First-principles data

formula & symmetry & method & V/N [A^3/atom] & experimental value \\
\hline
TaVNbN₃ & P3 & DFT (PBE) & 10.9 & - \\
MoSiC₂ & P3m1 & DFT (PBE) & 11.7 & - \\
Mg₅ZnGaAl₃O₁₂ & Cm & DFT (PBE) & 11.0 & - \\
chalcopyrite CuAlSe₂ & I4̄2d & PBE+D3(BJ) & 21.9 & volume 21.54 Å³/atom (diffraction) \\